formula, symmetry, case, experiment, theory, result
CoS2, Pa-3, -, -, DFT-r2SCAN, "highest vibration at Γ, without the longitudinal shift 426 cm⁻¹; lowest optical vibration 172 cm⁻¹; root-mean-square frequency of the vibrations 278 cm⁻¹"
CrSeBr, P42/mmc, "double counting: following, kelvin: 600", -, PBEsol+DMFT at 600 K, "magnetic ions' share of the states at the poorer edge of the gap by DMFT, taken as 0 if there is no gap or a wide band sets it 51 %"
orthorhombic InCl, "Cmcm, No. 63", -, InCl (P213): volume 29.56 Å³/atom (diffraction), rev-vdW-DF2, volume 29.2 Å³ per atom
orthorhombic RhCaGe2, "Cmcm, No. 63", -, -, anisotropic Eliashberg theory in PBEsol, superconducting temperature by anisotropic Eliashberg theory 4.0 K